{"formula": "K3Mn2O8", "sg": "R-3m", "xc": "r2SCAN meta-GGA", "volume [Å³/atom]": 15.4}
{"formula": "Re₃As (rhenium arsenide)", "sg": "Pm-3n", "case": "spin-restricted", "xc": "DFT (PBE)", "volume [Å³/atom]": 15.2}
{"formula": "Zn₃(BO₃)₂", "sg": "C2", "xc": "r2SCAN+U", "volume [Å³/atom]": 10.4, "experimental value": "Zn3(BO3)2 (Cc): volume 11.16 Å³/atom (diffraction)"}
{"formula": "La₃Ni₂B₂N₃", "sg": "I4/mmm", "xc": "r2SCAN meta-GGA", "volume [Å³/atom]": 14.1, "experimental value": "volume 14.38 Å³/atom (diffraction)"}
{"formula": "Tl2Cu2O3", "sg": "C2/m", "xc": "r2SCAN+rVV10", "volume [Å³/atom]": 16.5}
{"formula": "B2 TiBe", "xc": "r2SCAN meta-GGA", "volume [Å³/atom]": 12.6}
{"formula": "SrRh₂Sb₂ (strontium rhodium antimonide)", "sg": "I4/mmm", "xc": "r2SCAN meta-GGA", "volume [Å³/atom]": 22.9}
{"formula": "LiBO2", "sg": "P41212", "xc": "HSE06 hybrid DFT", "volume [Å³/atom]": 7.2, "experimental value": "LiBO2 (P21/c): volume 9.26 Å³/atom (diffraction)"}
{"formula": "LiNiFeO₃ (lithium nickel iron oxide)", "sg": "R3m", "xc": "r2SCAN meta-GGA", "volume [Å³/atom]": 9.5}
{"formula": "LuCo₂B₆ (lutetium cobalt boride)", "sg": "Immm", "xc": "r2SCAN meta-GGA", "volume [Å³/atom]": 8.6}
{"formula": "C₄HNBr₃", "sg": "P-1", "xc": "r2SCAN+D4", "volume [Å³/atom]": 19.8}
{"formula": "BiInSe₃ (bismuth indium selenide)", "sg": "R3m", "xc": "r2SCAN+rVV10", "volume [Å³/atom]": 27.2}
{"formula": "MgGaSbTe", "sg": "Pmm2", "xc": "r2SCAN+rVV10", "volume [Å³/atom]": 30.8}
{"formula": "CsTlBaTe₃ (cesium thallium barium telluride)", "sg": "Cmcm", "xc": "DFT (PBE)", "volume [Å³/atom]": 47.7}
{"formula": "NiVOF5", "sg": "P-1", "xc": "r2SCAN+U+rVV10", "volume [Å³/atom]": 11.4}
{"formula": "Ag₂CoCl₄ (silver cobalt chloride)", "sg": "I-42m", "xc": "r2SCAN+U", "volume [Å³/atom]": 27.4}
{"formula": "Sr₂CoWO₆ (strontium cobalt tungsten oxide)", "sg": "I4/m", "xc": "r2SCAN meta-GGA", "volume [Å³/atom]": 12.3, "experimental value": "Sr2CoWO6 (P21/c): volume 12.39 Å³/atom (diffraction)"}
{"formula": "IrTeI", "sg": "P-3m1", "xc": "r2SCAN+rVV10", "volume [Å³/atom]": 27.3}
{"formula": "LuHfHO₃", "sg": "P2₁", "xc": "DFT (PBE)", "volume [Å³/atom]": 11.8}
{"formula": "YHgSn₂ intermetallic", "sg": "P4/mmm", "xc": "r2SCAN meta-GGA", "volume [Å³/atom]": 24.8}
{"formula": "Be2AlCl3F4", "sg": "Fmmm", "xc": "r2SCAN meta-GGA", "volume [Å³/atom]": 16.5}
{"formula": "Zr₃Os₄Si₂ (zirconium osmium silicide)", "sg": "P-6", "xc": "DFT (PBE)", "volume [Å³/atom]": 16.3}
{"formula": "Sr3Bi2Te3", "sg": "Pmm2", "xc": "r2SCAN meta-GGA", "volume [Å³/atom]": 37.4}
{"formula": "KLaW2O8", "sg": "I-4", "xc": "r2SCAN meta-GGA", "volume [Å³/atom]": 14.8}